Simulation summary

* tetragonal Mg2GeSiN4 (space group I-4, no. 82): DFT-HSE06 calculated smallest direct gap 4.894 eV
* Mg3HgTe4 (space group P-43m): B1WC calculated smallest direct gap 2.034 eV
* rhombohedral BaCO3 (barium carbonate) (space group R3m, no. 160), +1% biaxial strain in the (0001) plane, other dimensions held: DFT-HSE06 calculated smallest direct gap 6.433 eV, energy relative to the unstrained cell 0.992 meV/atom, mean in-plane stress, positive in tension 1.444 GPa
* orthorhombic Cd2ZnSSe2 (space group Imm2, no. 44): AM05 calculated smallest direct gap 0.907 eV
* orthorhombic In5GaP4Sb2 (space group C222, no. 21), -0.5% uniaxial strain along [010]: B1WC calculated smallest direct gap 0.627 eV
* GaAl2N3 (space group Imm2): PBEsol+D3(BJ) calculated smallest direct gap 3.220 eV [experiment: GaAl2N3 (alloy, P63mc): band gap 4.87 eV (film, optical transmittance and reflectance)]
* orthorhombic Ga4PAsSb2 (space group Pmm2, no. 25), -0.75% uniaxial strain along [010]: DFT-HSE06 calculated smallest direct gap 0.694 eV, energy relative to the unstrained cell 0.492 meV/atom, uniaxial stress, positive in tension -0.837 GPa
* COS (space group R3m), at 1.5 GPa: r2SCANh calculated smallest direct gap 5.919 eV
* trigonal BeZnSe2 (space group P3m1, no. 156), -1.5% uniaxial strain along [0001]: DFT-HSE06 calculated smallest direct gap 3.505 eV
* alpha-vanadium(V) oxide: optB88-vdW calculated smallest direct gap 2.081 eV [experiment: smallest direct gap 2.3 eV (powder, diffuse reflectance)]
* trigonal SrCa2P2 (space group P-3m1, no. 164): DD-r2SCANH calculated smallest direct gap 3.059 eV
* rhombohedral Rb4HgP2 (space group R-3m, no. 166): MS2 calculated smallest direct gap 1.242 eV
* ottemannite tin sesquisulfide, -1.5% biaxial strain in the (001) plane: DD-RSH-CAM+SOC calculated smallest direct gap 1.485 eV
* cubic antiperovskite Sr3SnO, +1.6% uniaxial strain along [001], other dimensions held: HSE12 calculated smallest direct gap 0.331 eV, energy relative to the unstrained cell 2.133 meV/atom, uniaxial stress, positive in tension 1.575 GPa
* NS2O (space group P-1), at 8 GPa: DFT-r2SCAN calculated smallest direct gap 2.090 eV
* Ba2Ca2SiGeS8 (space group Pm): DFT-HSE06 calculated smallest direct gap 3.732 eV
* KAgCu2Br4 (space group I222): evGW0@r2SCAN calculated smallest direct gap 4.096 eV
* CaAlAsO (space group P63mc): DFT-PBEsol calculated smallest direct gap 2.321 eV
* tetragonal LiZn2GaO4 (space group I-42m, no. 121): GW (G0W0@HSE06) calculated smallest direct gap 4.395 eV
* monoclinic GaAl3N4 (space group C2/m, no. 12), -1.5% biaxial strain in the (001) plane, other dimensions held: M08-SO calculated smallest direct gap 8.643 eV [experiment: Al0.75Ga0.25N (alloy, wurtzite, P63mc): band gap 5.25 eV (film, 300 K, deep-UV photoluminescence)]
* double perovskite Sr2AlTaO6 (space group Fm-3m): SCAN+rVV10 calculated smallest direct gap 4.101 eV
* hexagonal CaTe (calcium telluride) (space group P63/mmc, no. 194), at 1.5 GPa, started as NiAs type: TASK calculated smallest direct gap 3.060 eV
* MgGa2PbN4 (space group I-42m), on the lattice of MgGa2SnN4: DFT-PBEsol calculated smallest direct gap 0.720 eV
* monoclinic InAlGa2TeSe3 (space group Cm, no. 8): HSE06+D3(BJ) calculated smallest direct gap 1.444 eV
* Li4NCl (space group R-3m): PBE0@PBE calculated smallest direct gap 3.798 eV
* orthorhombic BAl3P3As (space group Pmm2, no. 25): r2SCAN0 calculated smallest direct gap 2.431 eV
* monoclinic CdHgZn2S4 (space group Cm, no. 8): sX-LDA calculated smallest direct gap 1.725 eV
* rhombohedral Ba2CaV2O8 (space group R-3m, no. 166): DFT-PBEsol calculated smallest direct gap 3.900 eV
* monoclinic InSbV2O8 (space group P2, no. 3), on the lattice of BiSbV2O8: DFT-PBEsol calculated smallest direct gap 2.008 eV
* tetragonal AgMg2GaTe4 (space group I-42m, no. 121): DFT-HSE06 calculated smallest direct gap 2.121 eV
* monoclinic In3AsS3 (space group Cm, no. 8), +1.5% uniaxial strain along [001]: DFT-HSE06 calculated smallest direct gap 1.174 eV, energy relative to the unstrained cell 0.984 meV/atom, uniaxial stress, positive in tension 0.747 GPa
* Na2Li2SnO4 (space group C2/m): WC calculated smallest direct gap 2.277 eV